Computed values

DFT (PBE) predicts that ordered GaSb$_{0.75}$As$_{0.25}$ (space group Cm, monoclinic) (under biaxial strain of +1% in the (001) plane) has a distance from Sb to its farthest first-shell neighbor of 2.718 angstrom and a (001) out-of-plane strain of -0.711 %. As measured, Lu2O3 (Ia-3) has a static permittivity of 12.9 (293 K, at 0.5 to 1.5 MHz). DFT (PBEsol) gives hexagonal lutetium oxide a static dielectric constant of 20.1. DFT (PBE) predicts that a sheet of PdNb2S6 (+1.2% biaxial strain in its plane) has a mean nearest-neighbour (NN) spacing of 2.421 angstrom, a thickness t measured between outermost atomic centres of 3.616 angstrom, a shortest Nb–neighbor distance in the first coordination shell of 2.495 angstrom and a distance from Nb to its farthest first-shell neighbor of 2.628 angstrom. DFT (PBEsol) gives In4Ga2As3Sb3 (space group Amm2) (at 1.5 GPa) a cell parameter a of 16.18 angstrom, a lattice parameter b of 5.555 angstrom, a lattice parameter c of 6.206 angstrom, a theoretical density of 7.076 g/cc, a mean nearest-neighbour (NN) spacing of 2.730 angstrom and a shortest Sb–neighbor distance in the first coordination shell of 2.702 angstrom. HSE06@PBE predicts that a sheet of CaCl2 (-1.5% uniaxial strain in its plane, at right angles to a shortest lattice vector) has a theoretical bandgap energy of 7.57 eV. PBE+D3(BJ) gives SSeSn (space group P3m1, trigonal) (under biaxial strain of +1.6% in the (0001) plane) a cell parameter a of 3.806 angstrom, a lattice parameter c of 23.40 angstrom, a theoretical density of 5.199 g/cc, a mean nearest-neighbour (NN) spacing of 2.662 angstrom, a shortest Sn–neighbor distance in the first coordination shell of 2.616 angstrom and a distance from Sn to its farthest first-shell neighbor of 2.723 angstrom. PET-OMat-S (machine-learned potential) gives SnSi5C6 (space group P31m) an average volume per atom of 11.3 Å^3/atom. DFT (PBEsol) gives GeTiO3 (space group P4mm) a theoretical density of 4.547 g/cc, a mean nearest-neighbour (NN) spacing of 1.901 angstrom, a cell parameter a of 3.714 angstrom, a lattice parameter c of 4.460 angstrom and an average distance from the Ge site to its 8 nearest neighbors of 2.497 angstrom. In experiments on CaO (Fm-3m), the volume is 13.94 Å³/atom (298 K, diffraction). PBEsol+D4 gives CaO (calcium oxide) an average volume per atom of 13.4 Å^3/atom. DFT (PBEsol) gives CdMgO$_6$Zn$_4$ (space group Cm, monoclinic) (under +1.8% shear between [001] and [010]) a strain energy of 0.430 meV atom⁻¹ and a shear stress σ$_s$ of 0.606 GPa. SCAN predicts that ScVZn$_2$ (space group P4/mmm, tetragonal) (non-spin-polarized) has an average volume per atom of 15.6 Å^3/atom. PET-OMAD-S (machine-learned potential) predicts that Pb3Si5 (space group Amm2) has an average volume per atom of 26.5 Å^3/atom. Experimentally, Fe (Im-3m) has a shear modulus of 81.4 GPa (293 K). Experimentally, Fe (bcc, Im-3m) has a Young's modulus of 211.4 GPa. SevenNet-l3i5 (machine-learned potential) gives epsilon-iron a G$_{VRH}$ of 90.07 GPa, a Hill-averaged Young's modulus of 218.1 GPa and an E − E$_{bcc}$ of 1.43 meV atom⁻¹. In the lab, FeNi3 (Pm-3m) shows a volume of 11.14 Å³/atom (diffraction). MEAM (force field) gives FeNi$_3$ (space group Pmmn, orthorhombic) an average volume per atom of 11.3 Å^3/atom. Measurements on CdSiO3 (phase not stated) find a formation enthalpy of -1189 kJ/mol (298 K). RPBE predicts that CdSiO$_3$ (cadmium metasilicate) (space group R$\bar{3}$c, rhombohedral) has a ΔE$_f$ of -1.58 eV per atom. DFT-LDA predicts that ordered TiSn$_{0.5}$Ge$_{0.5}$O$_4$ (space group Cmm2, orthorhombic) (at the lattice parameters of Si$_2$SnGeO$_8$) has a theoretical bandgap energy of 1.67 eV.